Calculated properties

Formula  Space group  System  expt.  Method  Cell volume per atom [Å^3/atom]
AgCl6Ta  #148  at 1 GPa  -  HISS  25
In4As3Sb  P-4m2  -  -  r²SCAN+SOC  30
CaGeO3 perovskite  #62  +0.5% axial strain in the [001] direction  unstrained CaGeO3 (Pnma): volume = 10.32 Å³/atom (diffraction)  r²SCAN+D3(BJ)  10
As2BaCu4  #65  ε_biax = -1.2% in the (100) plane  unstrained As2BaCu4 (R-3m): volume = 18.09 Å³/atom (diffraction)  r2SCAN meta-GGA  18
Co2NiPt5  #139  -  -  r2SCAN meta-GGA  14
CMoNTi3  #44  -  -  r2SCAN meta-GGA  13
BClMg2N2  #15  -  BClMg2N2 (Pbca): volume = 14.26 Å³/atom (diffraction)  HSE06 hybrid DFT  15
MoB3  C2/m  -  -  r²SCAN+rVV10  8